Computed values

[TM] MnS2 in R-3m: net magnetic moment μ = 1.00 μ_B/atom
[rVV10] Hf2 S3 Te3 V1 in P3m1, trigonal: net magnetic moment μ = 0.14 μ_B/atom
[r²SCAN] CuAu-I-type IrMn, strained +3.6% in shear between [110] and [001]: net magnetic moment μ = 0.00 μ_B/atom
[HSE] NaLaVO4 in P4/nmm (remark: not the ground state): net magnetic moment μ = 0.14 μ_B/atom
[r²SCAN] In1 O1 Sc2 Ti1 in P4/mmm, tetragonal: net magnetic moment μ = 0.28 μ_B/atom
[r²SCAN+SOC] Al2 Co2 Ni1 Pt1 in P4mm, tetragonal: net magnetic moment μ = 0.26 μ_B/atom
[BLYP] V1 Zn3 in Fmmm, orthorhombic: net magnetic moment μ = 0.56 μ_B/atom
[r²SCAN] Mg1 O3 V1 in Cmcm, orthorhombic, +1.6% (100) biaxial strain: net magnetic moment μ = 0.20 μ_B/atom
[HSE] Ce1 Cu1 Ge1 in P63/mmc, hexagonal: net magnetic moment μ = 0.34 μ_B/atom; vs expt.: saturation moment per atom 0.4 μB (powder, 4.2 K, magnetization to 35 T extrapolated to zero field)
[GGA-PBEsol] Sr2ZrFeO6 in Fm-3m: net magnetic moment μ = 0.20 μ_B/atom
[HSE] Au3 Fe1 in Pmmn, orthorhombic: net magnetic moment μ = 0.90 μ_B/atom; vs expt.: Au3 Fe1 (alloy, Fm-3m): saturation moment per atom 0.725 μB
[HSE] Fe1 Zn2 Zr3 in P4/mmm, tetragonal: net magnetic moment μ = 0.09 μ_B/atom